Calculated properties

Ba₅Ta₄O₁₅ [P3̄m1] by r2SCANh -> mean atomic volume 14.3 Å³/atom; vs observed: volume 14.29 Å³/atom (298 K, diffraction)
orthorhombic LiGaS₂ by PBE+D3 -> mean atomic volume 19.6 Å³/atom; vs observed: volume 19.90 Å³/atom (diffraction)
defect chalcopyrite HgIn₂Te₄ by AM05 -> mean atomic volume 35.5 Å³/atom; vs observed: volume 33.81 Å³/atom (diffraction)
monoclinic Li₂ZrO₃ by BEEF-vdW -> mean atomic volume 10.4 Å³/atom
TiOBr [Pmmn] by optB86b-vdW -> mean atomic volume 17.9 Å³/atom; vs observed: volume 18.77 Å³/atom (diffraction)
rock-salt NbC [Fm-3m] by DFT-LDA -> mean atomic volume 10.8 Å³/atom; vs observed: volume 11.16 Å³/atom (diffraction)
Cs₃Bi₂Br₉ perovskite by r2SCAN meta-GGA -> mean atomic volume 39.7 Å³/atom; vs observed: volume 38.79 Å³/atom (diffraction)
trigonal LiNbO₃ by rVV10 -> mean atomic volume 10.9 Å³/atom; vs observed: volume 10.63 Å³/atom (293 K, diffraction)
LiBO₂ [P2₁/c] by revPBE -> mean atomic volume 10.4 Å³/atom; vs observed: volume 9.26 Å³/atom (diffraction)
Nb3Se5Cl7 [P21/m] by r2SCAN0 -> mean atomic volume 27.0 Å³/atom; vs observed: volume 24.81 Å³/atom (diffraction)
Na₃AlF₆ [P2₁/c] by revPBE+D3 -> mean atomic volume 12.1 Å³/atom; vs observed: volume 11.74 Å³/atom (diffraction)
Na₂Ti₂As₂O [I4/mmm] by AM05 -> mean atomic volume 17.7 Å³/atom
Cs3Nb2AsSe11 [Cc] by BEEF-vdW -> mean atomic volume 35.0 Å³/atom; vs observed: volume 31.08 Å³/atom (diffraction)
CaB₆ [Pm3̄m] by vdW-DF3-opt2 -> mean atomic volume 10.0 Å³/atom; vs observed: volume 10.21 Å³/atom (diffraction)
spinel Ag₂WO₄ by vdW-DF3-opt2 -> mean atomic volume 14.6 Å³/atom
B2 CoAl by AM05 -> mean atomic volume 11.2 Å³/atom